In$_{2}$AlP$_{3}$ (C222$_{1}$, orthorhombic) was studied in PBEsol, where its lowest optical phonon at the zone centre (negative if imaginary) equals 63.68 cm⁻¹, its mean lattice thermal conductivity at 300 K equals 25.75 W/(m K) and its mean lattice thermal conductivity at 300 K with a single isotope of each element equals 25.82 W/(m K).

MoTi$_{2}$Al (Fm$\bar{3}$m, cubic) (at the lattice parameters of MoMn$_{2}$Al) was studied in PBEsol (remark: without LO-TO splitting), where its highest zone-center phonon equals 453 cm⁻¹.

Within PBEsol, K$_{3}$Cu$_{3}$As$_{2}$ (R$\bar{3}$m, rhombohedral) (at the lattice parameters of K$_{3}$Cu$_{3}$P$_{2}$) is found to have a calculated smallest direct gap of 1.110 eV.

Within r²SCAN, AlSbO$_{4}$ (P2$_{1}$, monoclinic) is found to have a volume of 19.2 Å³ per atom.

Al$_{4}$N$_{3}$P (P3m1, trigonal) was studied in PBEsol, where its formation energy equals -1.01 eV per atom.

Within PBEsol, Cs$_{2}$K$_{3}$NaH$_{4}$F$_{2}$ (C2, monoclinic) is found to have an electron effective mass of 0.75 electron masses.

Within r²SCAN, HfTiRuZn (I4/mmm, tetragonal) is found to have a lowest optical phonon at the zone centre (negative if imaginary) of 105.4 cm⁻¹.

TiNiSi (P$\bar{6}$2m, hexagonal) was studied in r²SCAN+rVV10, where its density of states within about 0.2 eV of the Fermi level equals 0.577 states/eV per atom.

Within HSE06, MgP$_{2}$ (I4$_{1}$22, tetragonal) (at the lattice parameters of MgAs$_{2}$) is found to have a calculated band gap of 1.77 eV.

CdI2-type HfSe$_{2}$ (P = 1 GPa) was studied in HSE06+D3(BJ), where its calculated band gap equals 0.66 eV. When HfSe2 (P-3m1) at ambient pressure is measured, the band gap is 1.1 eV.

Hf2Ir2BiSb (P-4m2) was studied in B3PW91, where its volume equals 21.3 Å³ per atom.

SbI$_{3}$Br$_{2}$Cl$_{6}$ (P$\bar{1}$, triclinic) (P = 1.5 GPa) was studied in DD-RSH-CAM, where its calculated band gap equals 2.67 eV.

Cs$_{3}$KLi$_{2}$P$_{2}$ (Pm, monoclinic) was studied in PBEsol, where its elastic Debye temperature equals 142.5 K.

MgIr$_{3}$ (Imm2, orthorhombic) (P = 3 GPa) was studied in r²SCAN, where its calculated band gap equals 0.00 eV.

ScCu$_{4}$Al (F$\bar{4}$3m, cubic) was studied in WC, where its formation energy equals -0.32 eV per atom.

GaAsS4 (I-4) was studied in r²SCAN, where its formation energy equals -0.36 eV per atom.

Within HSE06, Pt4Pb (I4/m) is found to have a lowest optical phonon at the zone centre (negative if imaginary) of 79.19 cm⁻¹.

SnPbGe2Te6 (P312) was studied in LDA, where its calculated band gap equals 0.00 eV.

Within r²SCAN, HfIrRhIn (I$\bar{4}$m2, tetragonal) is found to have a phonon-limited resistivity at 300 K of 9.9 μΩ cm.

In5Ga2P5As2 (R3m) (at 1 GPa) was studied in r²SCAN, where its lowest optical phonon at the zone centre (negative if imaginary) equals 30.78 cm⁻¹.

FeAsS$_{4}$ (C2/m, monoclinic) was studied in MS-PBEl (remark: not the ground state), where its largest spin moment on one atom equals 1.048 μB.

Within r²SCAN, Ni$_{2}$CuPb (I4/mmm, tetragonal) is found to have a density of 11.74 g/cm³, a mean distance to the nearest neighbour of 2.651 Å, a lattice constant a of 3.924 Å, a lattice constant c of 7.132 Å and a mean distance from the Pb site to its 12 nearest neighbours of 2.692 Å.

Within r²SCAN, SrCr$_{2}$C$_{2}$ (I4/mmm, tetragonal) ((001) in-plane biaxial strain of +0.5%) is found to have a density of states within about 0.2 eV of the Fermi level of 0.417 states/eV per atom, a spin polarisation near the Fermi level of 22.80 %, a largest spin moment on one atom of 1.864 μB, an energy relative to the unstrained cell of 0.148 meV/atom and a mean in-plane stress, positive in tension of 0.841 GPa.

Within r²SCAN, AlVO$_{4}$ (Cmcm, orthorhombic) is found to have a hole mass (harmonic mean over directions) of 1.923 m_e.